anti-CdI2-type Ti2O
functional: linear response in r2SCAN
electron-phonon coupling λ: 0.24

ScMo2O6 [#136], spin-restricted
functional: r²SCAN
formation energy: -2.52 eV/atom

K2Ni3Se4 [#70]
functional: Boltzmann equation in r2SCAN+rVV10
share of the lattice thermal conductivity that is tunnelling between modes at 300 K by the Boltzmann equation in r2SCAN: 7.68 %
ratio of the best direction's lattice thermal conductivity to the worst's at 300 K by the Boltzmann equation in r2SCAN: 3.89
lattice thermal conductivity in its worst direction at 300 K by the Boltzmann equation in r2SCAN: 0.56 W/(m K)
mean width of the phonons, as a share of their frequency, at 300 K by the Boltzmann equation in r2SCAN: 1.70 %
mean lattice thermal conductivity at 300 K by the Boltzmann equation in r2SCAN: 1.63 W/(m K)

AgCNO [#63]
functional: rev-vdW-DF2
density: 3.88 g/cm³
energy above competing phases: 875 meV/atom
experiment: density = 4.107 g/cm³ (orthorhombic, single crystal, X-ray density, X-ray diffraction)

LiBeAs [#216]
functional: r2SCANh
volume: 14.3 Å³/atom
experiment: LiBeAs (P4/nmm): volume = 14.57 Å³/atom (diffraction)

Pd3Bi2S2 [#12]
functional: r2SCAN+rVV10, from the Fermi surface
mean plasma frequency: 3.58 eV

TiTa3B4 [#8]
functional: r²SCAN
density: 11.91 g/cm³
energy above competing phases: -17 meV/atom
cohesive energy: 7.58 eV/atom
states at Fermi level: 0.22 per eV per atom

SrZn2O3 [Cmc21]
functional: r²SCAN
formation energy: -2.07 eV/atom

LuSnSbO6 [#149]
functional: AMSET without the carriers' screening of phonons (r2SCAN's bands fitted to HSE06's, with spin-orbit coupling)
share of polar phonons in the pure crystal's scattering of electrons at 900 K: 98 %
ratio of the best axis's peak power factor with electrons at 900 K by AMSET to the worst axis's at that doping: 1.3
peak power factor with electrons at 900 K by AMSET along the best axis: 2.3 μW/(cm K²)
conductivity with 10¹⁹ electrons per cm³ at 900 K by AMSET: 15 S/cm
mobility with 10¹⁹ electrons per cm³ at 900 K by AMSET: 9 cm²/(V s)

HfS5 [#63]
functional: vdW-DF3-opt2
computed band gap: 0.00 eV

Sr4SnO6 [#167]
functional: r²SCAN
density: 5.51 g/cm³
energy above competing phases: 25 meV/atom
cohesive energy: 5.24 eV/atom

Ga2GeTe [#122]
functional: HSEsol
magnetic moment: 0.00 μB/atom

RbAgHfTe3 [#11]
functional: HSE
lattice thermal conductivity along a at 300 K by the Boltzmann equation in HSE06: 0.46 W/(m K)
lattice thermal conductivity along b at 300 K by the Boltzmann equation in HSE06: 1.32 W/(m K)
lattice thermal conductivity along c at 300 K by the Boltzmann equation in HSE06: 0.60 W/(m K)
free path beyond which half of the heat is carried at 300 K by the Boltzmann equation in HSE06: 20.4 nm
mean lattice thermal conductivity with one isotope of each element at 300 K by the Boltzmann equation in HSE06: 0.88 W/(m K)
share of the heat-carrying phonons' scattering that is by four-phonon collisions at 300 K by the Boltzmann equation in HSE06: 11.8 %

AgCdTe4 [#14]
functional: r²SCAN
magnetic moment: 0.00 μB/atom

1T-PtS2
functional: HSE06 with spin-orbit coupling
inversion energy by HSE06 (negative if inverted): 2.03 eV
band gap by HSE06 with spin-orbit coupling: 0.86 eV
topological band gap by HSE06: 0.00 eV

ZrVSi [#129]
functional: r²SCAN
density: 5.78 g/cm³
energy above competing phases: -68 meV/atom
cohesive energy: 5.82 eV/atom
states at Fermi level: 0.43 per eV per atom

LuInO3 [R-3]
functional: HSE
lattice thermal conductivity in its best direction at 300 K by the Boltzmann equation in HSE06: 11.08 W/(m K)

Co4Ta2O9 [#165]
functional: r2SCAN+U+rVV10
remark: the magnetic order is undecided
largest atomic moment: 2.59 μB
magnetisation: 0.00 T
lead of parallel spins over the best other order: -3 meV per magnetic atom
experiment: ordered moment = 2.04 μB (single crystal, for Co, single-crystal neutron diffraction at 15 K)

YFe5B2 [#123]
functional: r²SCAN
bulk modulus: 132 GPa

CdSc2S4 thiospinel
functional: r²SCAN
lattice thermal conductivity along a at 300 K by the Boltzmann equation in r2SCAN: 6.78 W/(m K)
lattice thermal conductivity along b at 300 K by the Boltzmann equation in r2SCAN: 6.78 W/(m K)
lattice thermal conductivity along c at 300 K by the Boltzmann equation in r2SCAN: 6.78 W/(m K)
free path beyond which half of the heat is carried at 300 K by the Boltzmann equation in r2SCAN: 112.6 nm
mean lattice thermal conductivity with one isotope of each element at 300 K by the Boltzmann equation in r2SCAN: 6.84 W/(m K)
share of the heat-carrying phonons' scattering that is by four-phonon collisions at 300 K by the Boltzmann equation in r2SCAN: 6.7 %

GdPd [#63]
functional: r²SCAN
shear modulus: 23 GPa
Young's modulus: 63 GPa

RbCuMnS2 [#67]
functional: r²SCAN
largest atomic moment: 3.90 μB
magnetisation: 0.00 T
lead of parallel spins over the best other order: -303 meV per magnetic atom

Ba2Cu2ZrSe5 [#12]
functional: HSE
computed band gap: 0.78 eV

La3Ag2Zn2Si4 [Immm]
functional: r²SCAN
volume: 21.2 Å³/atom

RbAgGeF6 [P312]
functional: r2SCAN+rVV10
shear modulus: 6 GPa
Young's modulus: 16 GPa

Ti5Al2CN2 [R3m], temperature: 300, grain: 20
functional: r²SCAN
share of the heat-carrying phonons' scattering that is by four-phonon collisions at 300 K by the Boltzmann equation in r2SCAN: 8.8 %
free path beyond which half of the heat is carried at 300 K by the Boltzmann equation in r2SCAN: 44.5 nm

sphalerite-type CdTe
functional: r²SCAN
formation energy: -0.57 eV/atom
experiment: formation enthalpy = -101 kJ/mol (at 298 K, by metal solution calorimetry)

Ba2Y2O5 [#55]
functional: DD-RSH-CAM with spin-orbit coupling
computed excess of the least direct gap over the band gap by DD-RSH-CAM: 0.12 eV

Na2Ca2Ta3O10 [#139]
functional: r²SCAN
volume: 13.0 Å³/atom
experiment: volume = 12.73 Å³/atom (diffraction)

Cd4BeS5 [#82]
functional: r2SCAN+rVV10
formation energy: -0.85 eV/atom

Tb2SnSe4 [#10], (001) surface plane
functional: r²SCAN
surface energy: 0.11 J/m2

Rb3Nb(O2)4 [#121], gap: HSE06, wavelength: 589, thickness: 500
functional: an independent-particle absorption spectrum (r2SCAN, shifted to HSE06's gap)
computed height of the onset of absorption above the band gap: 0.23 eV
refractive index at 589 nm: 1.71
birefringence at 589 nm: 0.070